First-principles data

| Formula | Symmetry | Method | Result | experiment |
|---|---|---|---|---|
| MgNiFe4O8 | R3m | HSE | calculated direct band gap 3.42 eV | MgNiFe4O8 (alloy, Fd-3m): band gap = 1.92 eV (nanostructure, UV-visible spectroscopy) |
| triclinic Mn6O7F5 | P1 | r²SCAN+U | calculated direct band gap 1.67 eV | - |
| monoclinic NpCeLi2Se4 | P2/m | HSE | calculated direct band gap 1.50 eV | - |
| Ca11InP9 | Iba2 | HSE | calculated direct band gap 2.26 eV; calculated band-gap energy (incl. SOC) 2.10 eV | - |